Simulation summary

## MnV2O4 (Fd-3m)
BLYP results
G_iso: 36.4 GPa
isotropic Young's modulus: 102 GPa
ν_iso: 0.393
elastic stiffness constant C11: 192 GPa
elastic stiffness constant C12: 142 GPa
elastic stiffness constant C13: 142 GPa

## Cu (Fm-3m)
MS2 results
lattice parameter a: 3.560 angstrom
measured: a = 3.615 Å (fcc, precise measurement)

## CsYCdSe3 (Cmcm)
r²SCAN+D4 results
computed band gap: 2.71 eV
measured: optical gap 2.54 eV (for light along the 11.1 Å axis, at an unstated temperature, by optical absorption, on a single crystal)

## CrCl2 (Pnnm)
r²SCAN+D3 results
remark: D3 may have made this false
E_form: -1.46 eV atom⁻¹
measured: formation enthalpy -395.4 kJ/mol (orthorhombic, 298 K)

## Eu3In2P4 (Pnnm)
revPBE results
lattice parameter a: 6.721 angstrom
cell parameter along the b axis: 16.111 angstrom
c-axis lattice parameter: 4.334 angstrom
measured: a = 6.699, b = 16.097, c = 4.271 Å (90 K, diffraction, on the paper's own axes)

## La2Zr2O7 pyrochlore
HSEsol results
lattice parameter a: 10.706 angstrom
measured: a = 10.805 Å (pyrochlore)

## cotunnite-type PbBr2 (Pnma), at the r2SCAN+rVV10 geometry
HSE06 with spin-orbit coupling results
computed minimum direct energy gap: 3.52 eV
measured: optical gap 3.93 eV (8 K, two-photon excitation spectroscopy)

## KCN (Pmmn)
HSEsol results
E_form: -0.25 eV atom⁻¹
measured: KCN (Fm-3m): formation enthalpy -113.5 kJ/mol (298 K)

## NaBrO3 (P213)
r²SCANh results
elastic stiffness constant C33: 63.3 GPa
elastic stiffness constant C44: 17.3 GPa
elastic stiffness constant C66: 17.3 GPa
measured: C44 15.1 GPa (298 K, ultrasonic pulse superposition)

## D8₈ Mn5Si3
SCAN results
E_form: -0.34 eV atom⁻¹
measured: formation enthalpy -231 kJ/mol, or -0.299 eV/atom (298 K)

## red bronze KMo3O9 (C2/m)
revTPSS results
spin magnetic moment μS on the molybdenum atom: 0.00 Bohr magnetons

## filled skutterudite CeRu4Sb12
r²SCANh results
spin magnetic moment μS on the cerium atom: 1.05 Bohr magnetons

## rhombohedral TiF3 (R-3c)
PBE0 results
E_form: -3.68 eV atom⁻¹
measured: formation enthalpy -1435 kJ/mol (298 K)

## LaCu2 (P6/mmm)
PBEsol results
lattice parameter a: 4.270 angstrom
c-axis lattice parameter: 3.769 angstrom
measured: a = 4.346, c = 3.807 Å (diffraction)

## NaCl-type TbN
vdW-DF3-opt2 results
lattice parameter a: 4.911 angstrom
measured: a = 4.93 Å (powder)

## LuCo3B2 (P6/mmm)
rVV10 results
speed of sound for longitudinal waves: 6.33 km/s
transverse speed of sound: 3.65 km/s
Debye characteristic temperature: 545 K
measured: Debye temperature 476 K (calorimetric, specific heat)